Crystal  Space group  Theory  Remark  Result  lab value
tetragonal BiO8SmV2  I-4m2  r2SCAN meta-GGA  without LO-TO splitting  highest-frequency Γ mode without LO–TO splitting 893 cm⁻¹  -
WC-type NNb  -  phonons alone in PBEsol, at 300 K  -  electronic mean free path ℓ at T = 300 K 21.0 nm  -
monoclinic AlCa2O6V  C2/m  r2SCAN meta-GGA  -  net magnetization 0.00 μ_B/atom  -
rhombohedral O3SnTi  R3m  HSE06 hybrid DFT  -  computed energy band gap 2.62 eV  O3SnTi (R-3): band gap 1.82 eV (powder, diffuse reflectance)